First-principles data

According to DFT (r2SCAN), Ir7Ni3 [C2/m] (+1.5% biaxial strain in the (001) plane) (remark: doubtful) has a magnetic moment per atom of 0.46 μ_B/atom.
At the DFT (r2SCAN) level, Bi$_2$PrZn$_3$ [P-3m1, no. 164] (+1.2% isotropic strain within the (0001) plane) shows a magnetic moment per atom of 0.43 μ_B/atom.
At the mTASK level, NiMn$_2$O$_8$ [P-3, no. 147] (uud spin arrangement) shows a magnetic moment per atom of 0.06 μ_B/atom.
At the DFT-PBE level, FeV$_3$CP$_2$ [P-62m, no. 189] shows a magnetic moment per atom of 0.00 μ_B/atom.
According to PBEsol+U, CdVBr$_4$ [C2/m, no. 12] (uud spin arrangement) has a magnetic moment per atom of 0.17 μ_B/atom.
According to DFT (r2SCAN), CoMoW$_2$ [R-3m, no. 166] has a magnetic moment per atom of 0.39 μ_B/atom.
At the DFT (r2SCAN) level, In$_2$FeS$_4$ [I-4, no. 82] (-0.5% isotropic strain within the (110) plane) shows a magnetic moment per atom of 0.57 μ_B/atom.
At the DFT (LDA) level, CoIr5Si3 [I-4m2] (remark: doubtful) shows a magnetic moment per atom of 0.00 μ_B/atom.
At the DFT (r2SCAN) level, Ni$_3$Co$_5$Pt$_2$ [P3m1, no. 156] shows a magnetic moment per atom of 1.19 μ_B/atom.
At the DFT-PBEsol level, GdCsSe$_2$ [P6$_3$/mmc, no. 194] (lattice fixed to that of CsGdS$_2$) shows a magnetic moment per atom of 1.75 μ_B/atom.
At the DFT (r2SCAN) level, Sc3FeSe6 [R-3] shows a magnetic moment per atom of 0.50 μ_B/atom.
When GaCo2Fe (Fm-3m) at ambient pressure is measured, the saturation moment per atom is 1.292 μB. According to DFT-PBEsol, full-Heusler GaCo$_2$Fe (at a pressure of 6 GPa) has a magnetic moment per atom of 1.24 μ_B/atom.
According to DFT-PBEsol, FeHg [P4/mmm, no. 123] (remark: not the ground state) has a magnetic moment per atom of 0.00 μ_B/atom.
At the vdW-DF2 level, MnRh2In4 [P4/mmm] shows a magnetic moment per atom of 0.00 μ_B/atom.
At the AM05 level, NiLiRb$_2$F$_6$ [Fm-3m, no. 225] (alternating spin-up and spin-down (001) planes) shows a magnetic moment per atom of 0.00 μ_B/atom.
According to OFR2, Al$_2$MnV [P4/mmm, no. 123] (+3% isotropic strain within the (001) plane) has a magnetic moment per atom of 0.51 μ_B/atom.
According to optB86b-vdW, Mn4CoPtNi4 [P4/m] (+3% biaxial strain in the (001) plane) (remark: not the ground state) has a magnetic moment per atom of 1.68 μ_B/atom.
At the DFT (r2SCAN) level, ordered K$_{0.5}$Rb$_{0.5}$CdRuCl$_6$ [C2, no. 5] shows a magnetic moment per atom of 0.11 μ_B/atom.
In experiments on SnFe3 (P63/mmc), the net moment is 1.7 μB/atom (at 2 K, by SQUID magnetometry, on a single crystal). At the DFT-PBEsol level, D019 SnFe$_3$ shows a magnetic moment per atom of 1.64 μ_B/atom.
Measurements on unstrained AlFe3 (Fm-3m) find a saturation moment per atom of 1.3 μB. According to DFT-PBEsol, D03-ordered AlFe$_3$ (ε_[110] = +0.75%, uniaxial) has a magnetic moment per atom of 1.45 μ_B/atom.
At the hybrid DFT (HSE06) level, Gd2Pd6In [P-3m1] (+0.75% uniaxial strain along [0001]) shows a magnetic moment per atom of 1.60 μ_B/atom.
According to DFT-PBEsol, FeCeO$_3$ [R-3c, no. 167] (remark: doubtful) has a magnetic moment per atom of 0.37 μ_B/atom.
At the hybrid DFT (HSE06) level, Zn$_2$GeVAs$_4$ [I-42m, no. 121] (lattice fixed to that of Zn$_2$GeSiAs$_4$) shows a magnetic moment per atom of 0.12 μ_B/atom.
According to DFT (r2SCAN), Fe$_7$Ti$_2$ [Fmmm, no. 69] (remark: doubtful) has a magnetic moment per atom of 1.62 μ_B/atom.
At the BEEF-vdW level, Ni$_3$Cu$_2$Co$_2$ [Cm, no. 8] shows a magnetic moment per atom of 0.71 μ_B/atom.
At the rev-vdW-DF2 level, CoAg$_4$ [Ibam, no. 72] shows a magnetic moment per atom of 0.31 μ_B/atom.
According to DFT-PBEsol, BiMnCa$_2$O$_6$ [C2/m, no. 12] (ε_[010] = -2.4%, uniaxial) has a magnetic moment per atom of 0.27 μ_B/atom.
At the optPBE-vdW level, TiAu5As [P4/mmm] shows a magnetic moment per atom of 0.10 μ_B/atom.
According to hybrid DFT (HSE06), Ir3Fe3Cu2 [Cmmm] (-1.2% biaxial strain in the (001) plane) has a magnetic moment per atom of 1.58 μ_B/atom.
According to MVS, CuLi$_3$F$_6$ [R3, no. 146] (lattice fixed to that of Li$_3$AgF$_6$) (remark: doubtful: the cells may be in different spin or electronic states, so their differences needn't come from the stated change) has a magnetic moment per atom of 0.20 μ_B/atom.
At the r²SCAN0 level, Mo$_2$BaO$_4$ [Imma, no. 74] shows a magnetic moment per atom of 0.00 μ_B/atom.
At the DFT (r2SCAN) level, HgZn$_3$MnZr [R3m, no. 160] (ε_[0001] = +2.4%, uniaxial) shows a magnetic moment per atom of 0.35 μ_B/atom.